1. indium monoselenide [Pnnm, no. 58]: DFT-HSE06 E_form -0.59 eV atom⁻¹ [experiment: InSe (R3m): formation enthalpy -118 kJ/mol (at 298 K)]
2. CsAl2Hf4N3 [P-3, no. 147]: r²SCAN+rVV10 E_form -1.18 eV atom⁻¹
3. Mg3Si4H4Br6 [P-3m1, no. 164]: DFT-r2SCAN E_form -0.89 eV atom⁻¹
4. MnScAlO4 [Pnma, no. 62]: r²SCAN+U E_form -3.13 eV atom⁻¹
5. ZrTa2C2 [R-3m, no. 166]: DFT-r2SCAN E_form -0.83 eV atom⁻¹
6. CeZr2N4 [Cmcm, no. 63]: DFT-r2SCAN E_form -1.76 eV atom⁻¹
7. Ni7Ti9O24 [R3, no. 146]: DFT-r2SCAN E_form -2.54 eV atom⁻¹
8. calcium hydride [P-3m1, no. 164]: HSE06+D3 E_form -0.46 eV atom⁻¹ [experiment: CaH2 (orthorhombic, Pnma): formation enthalpy -186 kJ/mol, or -0.643 eV/atom]
9. CsCu2VTe4 [Pma2, no. 28]: DFT-r2SCAN E_form -0.54 eV atom⁻¹
10. Ca2Y2Se5 [P-3m1, no. 164]: r²SCAN+rVV10 E_form -2.21 eV atom⁻¹
11. HgScIO6 [P312, no. 149]: r²SCAN+rVV10 E_form -1.35 eV atom⁻¹
12. Mg2ZnN2 [I4/mmm, no. 139]: DFT-r2SCAN E_form -0.62 eV atom⁻¹
13. Cu6PtO8 [Pmmm, no. 47]: DFT-r2SCAN E_form -0.69 eV atom⁻¹
14. Li2Mg5Ti3O5N3F2 [P4mm]: r²SCAN+rVV10 E_form -2.74 eV atom⁻¹
15. magnesium metaborate [I-4, no. 82]: DFT-HSE06 E_form -2.62 eV atom⁻¹
16. sodium diselenide [P6_3/mmc, no. 194]: r²SCAN+rVV10 E_form -1.00 eV atom⁻¹ [experiment: formation enthalpy -193.9 kJ/mol for NaSe (reaction calorimetry in liquid ammonia)]
17. BaGeSiO5 [P2_1/m, no. 11]: DFT-HSE06 E_form -2.58 eV atom⁻¹
18. CuPtS2 [P2/m, no. 10]: DFT-r2SCAN E_form -0.36 eV atom⁻¹
19. SrGa2Si2O8 [C2/c]: DFT-r2SCAN E_form -2.77 eV atom⁻¹
20. NaLi5Mg2V8B18F2 [P3m1, no. 156]: DFT-r2SCAN E_form -0.88 eV atom⁻¹
21. Ni2RuWRe2O12 [Cmmm]: DFT-r2SCAN E_form -1.62 eV atom⁻¹
22. NbMoC [P4/nmm, no. 129]: DFT-r2SCAN E_form -0.43 eV atom⁻¹
23. Re2ZnAl [P4mm]: DFT-r2SCAN E_form -0.15 eV atom⁻¹
24. Ta3Au [P4mm, no. 99]: DFT-r2SCAN E_form -0.08 eV atom⁻¹
25. TlAg3Mg8Ga4Se16 [Imm2, no. 44]: HSEsol E_form -0.96 eV atom⁻¹
26. Sc5Ni3 [Pnma, no. 62]: DFT-r2SCAN E_form -0.32 eV atom⁻¹
27. ordered Ga0.25Al0.75P [Pmn2_1, no. 31]: r²SCAN+rVV10 E_form -0.66 eV atom⁻¹
28. CaV3O6 [C2/m, no. 12]: DFT-r2SCAN E_form -2.80 eV atom⁻¹
29. PrMg35B72 [P6/mmm, no. 191]: DFT-r2SCAN E_form -0.17 eV atom⁻¹
30. K3Na3AlO4F [P6_3mc, no. 186]: DFT-r2SCAN E_form -2.02 eV atom⁻¹
31. Zr11TiSn6 [P-31m, no. 162]: DFT-r2SCAN E_form -0.51 eV atom⁻¹
32. ThAl4C4 [I4/m]: DFT-r2SCAN E_form -0.34 eV atom⁻¹